DFT results

[DFT-PBEsol] titanium(110) surface [Fm-3m], 10.0 Å film: work function Φ = 3.38 eV [experiment: Ti (P63/mmc): work function 4.3 eV (approximate value)]
[DFT-PBE] LiNiOS(11-20) surface [R3m], 4.6 Å film: surface energy = 0.83 J/m2
[DFT-PBE] iridium platinum germanide (IrPtGe2) [Pmc2_1], (010) face, 18.8 Å film: electronic DOS in a window of about ±0.2 eV centered on the Fermi energy = 0.201 states/eV per atom
[DFT (LDA)] Ga2Al2NAs2P [Cm] (remark: doubtful: it includes the strain energy of another functional's geometry): alloy formation enthalpy from the Cm parent compounds Ga2Al2NP3 and Ga2Al2NAs3 = 20.19 meV atom⁻¹
[HSE06@PBE] Zn5SSe2Te2 [Cm], Se_{Te}^{×} (site 1 of 2), 30-atom cell: calculated max. energy gap near E_F = 1.333 eV, calculated occupied-unoccupied gap = 1.333 eV
[DFT (r2SCAN)] LiFeSTe [P3m1]: calculated bandgap = 0.00 eV
[DFT-PBE] Li2CdSiGe2 [R3m], (11-20) surface, 4.3 Å film: E_vac − E_CBM = 3.45 eV
[DFT-PBEsol] InAlNSb [P3m1], Sb_{Al}^{×}, 36-atom cell: average outward displacement of the defect's nearest neighbors = -0.083 angstrom, maximum host-atom displacement Δr_max = 0.307 angstrom
[DFT-PBE] Cu2Sb-type diiron arsenide: E_f = -0.05 eV/atom
[DFT (r2SCAN)] Li2Ga intermetallic [Cmcm], Ga_{Li}^{×} (8-fold site), 36-atom cell: electronic DOS in a window of about ±0.4 eV centered on the Fermi energy = 0.201 states/eV per atom
[DFT-PBEsol] hafnium titanate [Pmc2_1]: Hill shear modulus = 24.14 GPa, Hill Young's modulus E_H = 61.73 GPa, ν (Hill average) = 0.279, longitudinal wave velocity of the polycrystalline aggregate = 4.233 km s⁻¹, aggregate shear-wave velocity V_S = 2.345 km s⁻¹, Debye temperature Θ_D from the average sound velocity = 295.1 K
[PBE0] Sn3GeO8 [Immm]: calculated max. energy gap near E_F = 3.512 eV, calculated occupied-unoccupied gap = 3.512 eV
[PBE+D3(BJ)] zinc-blende tin carbide(110) surface, 3.6 Å film, hydrogen-capped: E_vac − E_CBM = 1.96 eV
[DFT-PBEsol] molybdenum thallium telluride (Mo3TlTe3) [P6_3/m], (0001) face, 9.1 Å film: surface energy = 0.91 J/m2
[MACE-MPA-0 (machine-learned potential)] Ga2Al5 [R-3m], neutral Ga vacancy, 28-atom cell, Ga-rich: formation energy E_f = 0.40 eV
[DFT-PBE] magnesium zinc oxide (Mg2Zn3O5) [R3m], Zn_{Mg}^{×} (site 2 of 2), 30-atom cell, from the pure elements: formation energy E_f = 2.36 eV
[DFT (LDA)] magnesium tin nitride(11-20) surface [R3m], 6.8 Å film: calculated bandgap = 0.39 eV [experiment: bulk MgSnN2 (alloy, Fm-3m): band gap 2.3 eV]
[DFT-PBEsol] cobalt copper silicide (CoCuSi2) [Pmn2_1], (010) face, 5.2 Å film: surface energy = 2.05 J/m2
[DFT (LDA)] NiFe intermetallic [Pmmn], (100) face, 6.3 Å film: electronic DOS in a window of about ±0.2 eV centered on the Fermi energy = 1.138 states/eV per atom, spin polarisation near the Fermi level = -62.29 %, largest local spin magnetic moment μ_spin = 2.921 μ_B
[PET-OMAD-S (machine-learned potential)] LiCuBr2 [Pmn21], (100) surface, 6.0 Å film: surface energy = 0.11 J/m2
[DFT-PBE] GaAl4P5 [Imm2]: lowest zone-centre optic mode frequency (negative when imaginary) = 92.43 cm⁻¹
[DFT-PBE] AgAlSeTe(010) surface [Cc], 13.2 Å film: average nearest-neighbour interatomic distance = 2.540 angstrom, slab thickness between the outermost nuclei = 12.23 angstrom, closest atom–atom distance = 2.403 angstrom
[DFT-PBEsol] Ti2TaNbAl12 intermetallic [Pmmm], Ta_{Ti}^{×}, 32-atom cell, from the pure elements: formation energy E_f = 0.30 eV
[r2SCAN+rVV10] tungsten molybdenum sulfide (WMoS4) [P-6m2], Cl_{S} (next to 3 W), 1 in 16 (remark: doubtful: it includes the strain energy of another functional's geometry): ΔE_sub = 1.55 eV
[DFT-PBEsol] Ge2SSe, P_{S} in a sheet, under -1.2% of biaxial strain in its plane, 12.5% P: work function Φ = 4.84 eV
[DFT-PBE] hafnium tin sulfide (HfSnS4) [P-3m1], V_{Hf}^{×}, 24-atom cell, from the pure elements (remark: doubtful: it includes the strain energy of another functional's geometry): formation energy E_f = 7.95 eV
[PET-OMat-S (machine-learned potential)] tantalum digermanide(0001) surface [P6_222], 9.0 Å film: surface energy = 1.50 J/m2
[DFT-PBE] titanium dioxide(001) surface [Pnma], 9.1 Å film: surface energy = 0.73 J/m2 [experiment: TiO2 (rutile, P42/mnm): mean surface energy 2.2 J/m² (calorimetry)]
[DFT (LDA)] Ga3PAsSb [Imm2], V_{Ga}^{×} (next to 2 As and 2 P), 30-atom cell, from the pure elements (remark: doubtful: it includes the strain energy of another functional's geometry): formation energy E_f = 3.25 eV
[MS2] SiGe(001) surface [Pmma], 22.0 Å film, hydrogen-capped: ionization potential (IP) = 4.76 eV
[optB88-vdW] alpha-lithium gallate(11-20) surface, 8.7 Å film (remark: doubtful: it includes the strain energy of another functional's geometry): surface energy = 1.82 J/m2
[DFT-PBE] Mo2WSe3Te3, sheet (remark: doubtful): ionization potential (IP) = 5.38 eV